* TbZn₂Ga [Fm3̄m]: MACE-MPA-0 (machine-learned potential) compression modulus 56 GPa
* 2H-SiC, started as wurtzite: LDA compression modulus 229 GPa [measured: SiC (zinc blende (3C, beta), F-43m): bulk modulus 225 GPa (quoted earlier experiment)]